Simulation summary

Calculations on RbNaNiAs₂ (#63) with HSE06 hybrid DFT yield a calculated minimum vertical gap between the valence and conduction bands of 1.51 eV and a calculated band gap with SOC of 1.42 eV.
With GW (G₀W₀@r2SCAN), we obtain for BaBiBS₄ (#12) a calculated minimum vertical gap between the valence and conduction bands of 3.36 eV, a renormalisation factor Z at the valence-band maximum of 0.76, a spectral weight of the quasiparticle peak at the CBM of 0.79, a calculated band gap with SOC of 2.92 eV and a calculated minimum direct band gap with spin-orbit coupling of 3.09 eV. Experimentally, it has a band gap of 2.34 eV (experimental value quoted from Geng et al.).
With GW (G₀W₀@r2SCAN), we obtain for bixbyite In2O3 (Ia-3) a calculated minimum vertical gap between the valence and conduction bands of 2.86 eV, a renormalisation factor Z at the valence-band maximum of 0.76, a spectral weight of the quasiparticle peak at the CBM of 0.83, a calculated band gap with SOC of 2.85 eV and a calculated minimum direct band gap with spin-orbit coupling of 2.85 eV. Measurements on it find an optical gap of 3.71 eV (bixbyite) and a band gap of 2.6 eV (298 K, indirect).
Calculations on Tl₂CeGeS₄ (#10) with HSE06 hybrid DFT yield a calculated minimum vertical gap between the valence and conduction bands of 0.97 eV, a calculated band gap with SOC of 0.83 eV and a calculated minimum direct band gap with spin-orbit coupling of 0.85 eV.
With HSE06 hybrid DFT, we obtain for Rb₂F₁₃ (#2) a calculated minimum vertical gap between the valence and conduction bands of 3.96 eV.
Calculations on KRaCl₃ (#148) with HSE06 hybrid DFT yield a calculated minimum vertical gap between the valence and conduction bands of 6.21 eV, a calculated band gap with SOC of 6.13 eV and a calculated minimum direct band gap with spin-orbit coupling of 6.16 eV.
With HSE06 hybrid DFT, we obtain for K₂HoErTe₄ (#10) (remark: 4f levels left out) a calculated minimum vertical gap between the valence and conduction bands of 1.93 eV, a calculated band gap with SOC of 1.62 eV and a calculated minimum direct band gap with spin-orbit coupling of 1.62 eV.
With HSE06 hybrid DFT, we obtain for Te (R-3m) a calculated minimum vertical gap between the valence and conduction bands of 0.46 eV, a calculated band gap with SOC of 0.07 eV and a calculated minimum direct band gap with spin-orbit coupling of 0.07 eV. As measured, Te (P3221) has a band gap of 0.33 eV. As measured, Te (hexagonal, P3121) has a band gap of 0.33 eV.
Calculations on B-type Tb₂O₃ with HSE06 hybrid DFT (remark: 4f levels left out) yield a calculated minimum vertical gap between the valence and conduction bands of 5.67 eV. In the lab, Tb2O3 (Ia-3) shows a band gap of 3.8 eV (optical edge).
Calculations on Cs₂RbTaPo₄ (#121) with HSE06 hybrid DFT yield a calculated minimum vertical gap between the valence and conduction bands of 1.81 eV, a calculated band gap with SOC of 1.32 eV and a calculated minimum direct band gap with spin-orbit coupling of 1.32 eV.
Calculations on Tb₃CuSiSe₇ (#173) with HSE06 hybrid DFT (remark: 4f levels left out) yield a calculated minimum vertical gap between the valence and conduction bands of 2.61 eV.
Calculations on C₁₀H₁₄ClN₃O₂ (#9) with HSE06 hybrid DFT yield a calculated minimum vertical gap between the valence and conduction bands of 3.55 eV and a calculated band gap with SOC of 3.51 eV.
With HSE06 hybrid DFT, we obtain for Ba₂OsO₆ (#225) a calculated minimum vertical gap between the valence and conduction bands of 2.28 eV, a calculated band gap with SOC of 2.20 eV and a calculated minimum direct band gap with spin-orbit coupling of 2.25 eV.
Calculations on C₇H₆N₄S₃ (#4) with HSE06 hybrid DFT yield a calculated minimum vertical gap between the valence and conduction bands of 1.79 eV and a calculated band gap with SOC of 1.79 eV.
Calculations on NiCl2·6H2O (C2/m) with HSE06 hybrid DFT yield a calculated minimum vertical gap between the valence and conduction bands of 5.47 eV.
With HSE06 hybrid DFT, we obtain for SiCl₂ (#15) a calculated minimum vertical gap between the valence and conduction bands of 3.59 eV and a calculated band gap with SOC of 3.58 eV.